DFT results

| Formula | Space group | System | Functional | Remark | Highest phonon wavenumber at q = 0 (without LO–TO splitting) [cm⁻¹] | experimental value |
|---|---|---|---|---|---|---|
| TaNbSi2 | R-3m | - | PET-MAD-S 1.6 (machine-learned potential) | without LO-TO splitting | 394 | - |
| PtAl7 | Pmmm | - | EAM (force field) | without LO-TO splitting | 299 | - |
| WC-type NbN | P-6m2 | at 5 GPa | DFT (PBE) | without LO-TO splitting | 540 | - |
| rock-salt indium antimonide | - | - | DFT (PBEsol) | without LO-TO splitting | 110 | InSb (zinc blende, F-43m): highest zone-centre phonon = 180 cm⁻¹ (Raman spectroscopy) |
| Si8 V3 W1 | Immm | - | MACE-MPA-0 (machine-learned potential) | without LO-TO splitting | 378 | - |
| Ge2 Sc2 Te5 | P3̄m1 | - | rVV10 | without LO-TO splitting | 227 | - |
| Al2 In1 N4 Sc1 | P3m1 | - | DFT (r2SCAN) | without LO-TO splitting | 777 | - |
| 2H delafossite copper indium oxide | - | -0.8% biaxial strain parallel to (112̄0) | DFT (PBE) | without LO-TO splitting | 694 | unstrained CuInO2 (3-layer polytype, R-3m): highest zone-centre phonon = 678 cm⁻¹ (powder, Raman) |